First-principles data

r²SCAN gives Sc₅Ti₄N₇ in P3̄m1 a volume of 11.9 Å³/atom. r²SCAN predicts that Cd₅ZnO₆ in C2/m has a volume of 12.5 Å³/atom. r²SCAN gives Ag₂O in Ibam a volume of 16.5 Å³/atom. As measured, Ag2O (Pn-3m) has a volume of 17.98 Å³/atom (diffraction). HSE06 gives Ba₂IrNbO₆ in Fm3̄m a volume of 13.2 Å³/atom. r²SCAN predicts that YNiAl₄ in Cmcm has a volume of 17.1 Å³/atom. r²SCAN predicts that MoSn₁₅Ge₈Si₇Sb in P1 has a volume of 28.3 Å³/atom. r2SCAN+rVV10 gives Ca₃Mg₂As₂Te₂ in R3̄m a volume of 26.9 Å³/atom. HSE06 predicts that AgMn₁₂Se₁₂At in P1 has a volume of 26.6 Å³/atom. r2SCAN+rVV10 predicts that La₉C₄₈O₈ in P3̄m1 has a volume of 11.0 Å³/atom. r2SCAN+U gives K₂LiMgMnO₄ in Fddd a volume of 15.4 Å³/atom. r²SCAN predicts that Ti₈Ga₂C₄Bi₃ in R3 has a volume of 17.3 Å³/atom. r2SCAN+rVV10 gives PbLu2S4 in Pnma (no spin) a volume of 23.5 Å³/atom. r²SCAN gives Ta₂FeOsAl₂ in P2₁/m a volume of 14.8 Å³/atom. r2SCAN+rVV10 gives InVO₄-I a volume of 13.7 Å³/atom. In the lab, InVO4 (Cmcm) shows a volume of 13.53 Å³/atom (diffraction). r²SCAN predicts that Zr₆Pd₇Al₁₆ in Fm3̄m has a volume of 16.7 Å³/atom. r2SCAN+rVV10 predicts that KNa₂BiO₄ in P2/c has a volume of 14.0 Å³/atom.